Simulation summary

Calculations on K4ZnP2 (space group R-3m) with DFT-PBE yield a cell volume per atom of 34.7 Å3/atom. When K4ZnP2 (R-3m) is measured, the volume is 34.53 Å³/atom (diffraction).